at 0 K, r²SCAN run on BeV2O6 (space group #5) finished: max. clamped EO coefficient rij = 1.71 pm/V, clamped (n³r)_max = 14.0 pm/V, max. n³r^S/ε (ε parallel to the field) = 0.93 pm/V
r²SCAN+rVV10 run on AgBi2S3Cl (space group #11) finished: volume per atom = 23.1 A^3/atom [measured: volume 23.39 Å³/atom (diffraction)]
r²SCAN with independent particles and HSE06's gap, at 589 nm run on Cs3Hg6Sn4F23 (space group #12) finished: birefringence Δn at 589 nm for a photon energy below the direct gap = 0.530, refractive index at 589 nm (for photon energies below the direct gap) = 1.84
DFT (r2SCAN) run on MgCu2-type SrAl2 (space group Fd-3m) finished: width of the energy window where the principal components of Re ε differ in sign = 0.00 eV, C* (CIE L*C*h) = 6, L* value = 80, red–green coordinate a* = 6, b* = -1, minimum principal-axis plasma energy ħω_p,min = 5.35 eV
r²SCAN+rVV10 run on KF3 (space group #140) finished: lowest optic-mode frequency ω_opt,min = 64 cm^-1, ω_max(Γ) with LO–TO splitting = 613 cm^-1, total width Δω of the hyperbolic spectral ranges = 184 cm^-1
hybrid DFT (HSE06) run on AcMgSnH (space group P3m1) finished: computed band-gap energy = 0.98 eV
r²SCAN+rVV10 run on Cs2ThI6 (space group #225) finished: theoretical density = 4.91 g/cc, decomposition energy (negative if stable) = -60 meV/atom, cohesive energy = 3.49 eV/atom
DFT (r2SCAN) run on SrAu5 (space group #216) finished: computed band-gap energy = 0.00 eV
DFT (r2SCAN) run on NaRh2NbO6 (space group #12) (remark: without LO-TO splitting) finished: highest optical phonon frequency at Γ = 626 cm^-1
DFT (r2SCAN) run on CuAl2 (space group #189) finished: theoretical density = 4.57 g/cc, cohesive energy = 3.80 eV/atom, total DOS at the Fermi energy = 0.32 per eV per atom [measured: CuAl2 (θ, I4/mcm): density 4.36 g/cm³]
DFT (r2SCAN) run on CaIn3 (space group #221) finished: volume per atom = 25.7 A^3/atom
DFT (r2SCAN) run on ZrHgH2 (space group #166) finished: theoretical density = 9.59 g/cc, cohesive energy = 3.06 eV/atom, total DOS at the Fermi energy = 0.31 per eV per atom